DFT results

DFT (r2SCAN) gives HfTi3N4 (space group C2/m) a DOS within ~0.4 eV of EF of 0.406 states/eV per atom. r²SCAN+rVV10 predicts that monoclinic Al₄IrPt₂ (space group C2/m, #12) has a DOS within ~0.4 eV of EF of 0.136 states/eV per atom. DFT-PBEsol gives rhombohedral I₆In₂RbY (space group R3, #146) an incompressibility of 12 GPa. DFT (r2SCAN) gives hexagonal CdEuPb (space group P6₃mc, #186) (remark: doubtful: it includes the strain energy of another functional's geometry) an E_f of -0.57 eV per atom. DFT (r2SCAN) predicts that tetragonal F₄OPu₄S₃ (space group I4̄2m, #121) (remark: doubtful: it includes the strain energy of another functional's geometry) has a PuOF–PuSF mixing energy (P4/nmm endmembers as reference) of 68.72 meV per atom. DD-RSH-CAM predicts that a Mo_Sn center in pyrite-type O₂Sn (6.25% Mo-doped) (remark: doubtful) has a calculated maximum gap around the Fermi energy of 2.006 eV. As measured, undoped O2Sn (rutile, P42/mnm) has a band gap of 3.8 eV (powder, UV-vis-NIR diffuse reflectance). sX-LDA predicts that a Sb_Al center in tetragonal AlPt₃ (space group I4/mcm, #140) (1 in every 8 substituted) has a DOS within ~0.4 eV of EF of 0.413 states/eV per atom. rVV10 gives a sheet of VSnS4 (space group Pmn21) (2 layers) a cleavage energy of 0.43 J m⁻². PBEsol+U predicts that a (110) slab of monoclinic CaPZn (space group C2/m, #12) (3.7-Å-thick slab) (remark: doubtful: it includes the strain energy of another functional's geometry) has a surface energy per unit area of 0.98 J m⁻². rVV10 gives a sheet of IrPt2S6 (space group C2/m) (1 layer) a work function φ of 6.16 eV. hybrid DFT (HSE06) predicts that a Nb_W center (next to 8 W) in tetragonal TaW₃ (space group P4/mmm, #123) (1 in every 24 substituted) (remark: doubtful: it includes the strain energy of another functional's geometry) has a substitution energy E_sub of -0.01 eV. hybrid DFT (HSE06) predicts that cubic CoMn₃ (space group Pm3̄m, #221) (remark: doubtful) has a DOS within ~0.4 eV of EF of 0.726 states/eV per atom.